First-principles data

## FeB-type HfSi in Pnma, at 2.5 GPa
DFT-PBEsol results
atomic volume: 16.4 Å3/atom
experimental value: HfSi (Pnma) at ambient pressure: volume 16.97 Å³/atom (diffraction)

## ilmenite lithium metaniobate, +3% shear strain between [1-100] and [11-20]
rev-vdW-DF2 results
computed bandgap energy: 3.75 eV
experimental value: unstrained LiNbO3 (R3c): band gap 4.0 eV (approximate)

## Al4N3As in Cm
DFT-r2SCAN results
density: 3.588 g cm⁻³
avg. NN distance r<sub>NN</sub>: 1.970 Å
cell length a: 12.17 Å
unit-cell parameter b: 3.328 Å
c lattice constant: 5.758 Å
angle between the a and c axes of the conventional cell: 116.8 °

## Ba<sub>2</sub>Ga<sub>4</sub>Te<sub>3</sub>Se<sub>5</sub> in Pm
DFT (LDA) results
atomic volume: 29.3 Å3/atom

## CaAgZnAl<sub>2</sub> in Imm2
BLYP results
average DOS within approximately ±0.2 eV of the Fermi level: 0.468 states/eV per atom

## TiPtS<sub>2</sub>Se<sub>2</sub> in P-3m1
HISS results
remark: doubtful
computed E<sub>g</sub>^dir: 0.992 eV

## Ge5SSeTe3 in Cm, -1% biaxial strain in the (001) plane
DFT-HSE06 results
remark: doubtful: two programs disagree under PBEsol
longest Te bond length in the first coordination shell: 3.257 Å

## Zn<sub>2</sub>HfO<sub>4</sub> in C2/m
r²SCAN+D3(BJ)-ATM results
remark: without LO-TO splitting
highest-frequency Γ mode without LO–TO splitting: 740 1/cm

## TlCdFI2 in P21/m
SevenNet-0 (machine-learned potential) results
remark: doubtful: it includes the strain energy of another functional's geometry
ΔH<sub>f</sub>: -1.14 eV/atom

## Au<sub>3</sub>NbSe<sub>4</sub> in P-43m
TASK results
hole conductivity effective mass (directional harmonic mean): 0.469 m_e

## indium(II) telluride in C2/m, on the lattice of InSe
HSE06+D3(BJ) results
remark: without LO-TO splitting
highest-frequency Γ mode without LO–TO splitting: 245 1/cm

## ZnRh2NiC in P4/mmm
HISS results
bulk modulus K: 247 GPa

## CsInS<sub>2</sub> in I-4m2
MACE-MPA-0 (machine-learned potential) results
c<sub>44</sub>: 15.33 GPa
polycrystalline Poisson's ratio ν (Hill average): 0.268
longitudinal sound speed in the polycrystalline material: 3.320 km/s
polycrystalline transverse sound velocity: 1.870 km/s
elastic Debye temperature θ<sub>D</sub>: 197.4 K

## NiCu<sub>2</sub>Zn<sub>3</sub> in P4/mmm
r²SCAN+SOC results
atomic volume: 12.2 Å3/atom

## W3IrPt2 in P4/mmm
OFR2 results
ΔH<sub>f</sub>: -0.21 eV/atom

## CsMgCuSe<sub>2</sub> in Cmme
DFT-PBEsol results
m<sub>e</sub>*: 0.37 m_e

## BaCoNiSb<sub>2</sub> in I-4m2
SevenNet-0 (machine-learned potential) results
remark: without LO-TO splitting
highest-frequency Γ mode without LO–TO splitting: 176 1/cm

## Mn<sub>6</sub>InGaC<sub>2</sub> in Fm-3m, +1% uniaxial strain along [001]
HISS results
atomic volume: 15.1 Å3/atom

## stannic sulfide in I-42d
r²SCAN+rVV10 results
remark: doubtful: it relaxed to a cell whose proportions differ from the given one's by over 8%
ΔH<sub>f</sub>: -0.49 eV/atom
experimental value: SnS2 (P-3m1): formation enthalpy -40 kcal/mol (298 K)

## D022 tantalum trialuminide in I4/mmm, +1% biaxial strain in the (001) plane
BEEF-vdW results
atomic volume: 16.2 Å3/atom
experimental value: unstrained TaAl3 (I4/mmm): volume 15.75 Å³/atom (293 K, diffraction)

## CdZnSSe in P-4m2
DFT-r2SCAN results
ΔH<sub>f</sub>: -0.83 eV/atom

## Zr<sub>2</sub>SnS<sub>5</sub>Se in P3m1, at 2 GPa
rVV10 results
atomic volume: 22.6 Å3/atom

## ZrTi<sub>2</sub>Se<sub>3</sub>H<sub>3</sub>I<sub>3</sub> in Cm
r²SCAN+D3(BJ) results
atomic volume: 19.3 Å3/atom

## Ag<sub>2</sub>ZnSiO<sub>4</sub> in Pc, -0.5% uniaxial strain along [001]
PET-MAD-S 1.6 (machine-learned potential) results
remark: without LO-TO splitting
highest-frequency Γ mode without LO–TO splitting: 908 1/cm